Calculated properties

Crystal & Symmetry & Theory & Remark & Result & experiment \\
\hline
Ag$_3$NaCl$_4$ & Pm$\bar{3}$m, No. 221 & PBEsol & - & incompressibility 49 GPa & - \\
HgCd$_2$SeTe$_2$ & I$\bar{4}$m2, No. 119 & PBE & - & volume 34.0 Å^3/atom & - \\
V2TaNbC4 & P4/mmm & PBEsol & - & incompressibility 322 GPa & - \\
rock salt ZnSe & - & r2SCAN & - & formation energy from the elements -0.53 eV per atom & ZnSe (F-43m): formation enthalpy = -163 kJ/mol, or -0.845 eV/atom (298 K) \\
Ba-I & - & LDA & - & volume 53.8 Å^3/atom & volume = 63.44 Å³/atom (300 K, diffraction) \\
B$_4$P$_3$N & Cm, No. 8 & PBEsol & doubtful: the gap is so narrow that the bands may be inverted & harmonic average of the effective mass of holes over crystal directions 0.349 m_0 & - \\
Ga$_2$Li$_3$ & R$\bar{3}$m, No. 166 & PBEsol & - & density of states within about 0.2 eV of the Fermi energy 0.183 states/eV per atom; ħω_p (directional average) 5.680 eV; free-carrier plasma energy in the ab plane 5.899 eV; c-axis Drude plasma frequency 5.214 eV; (ρλ)_avg over directions 15.12 10⁻¹⁶ Ω m²; ab-plane ρ × λ 14.04 10⁻¹⁶ Ω m² & - \\
A15 Ta$_3$Sb & - & PBEsol & - & volume 18.0 Å^3/atom & volume = 18.24 Å³/atom (diffraction) \\